Calculated properties

Ag₅Cu₂ (No. 139) | EAM (force field) (remark: without LO-TO splitting) | highest phonon wavenumber at q = 0 (without LO–TO splitting) 213 1/cm
CaIr₂Pb₇ (No. 139) | PBEsol (remark: without LO-TO splitting) | highest phonon wavenumber at q = 0 (without LO–TO splitting) 151 1/cm
AgZnGaS3 (Cm) | LDA (remark: doubtful: it includes the strain energy of another functional's geometry) | ΔH_f -0.65 eV atom⁻¹
CuInTe2 (I-42d), -0.75% uniaxial strain along [001] | PET-OMat-S (machine-learned potential) | volume per atom 31.1 Å³/atom [measured: unstrained CuInTe2 (I-42d): volume 29.33 Å³/atom (diffraction)]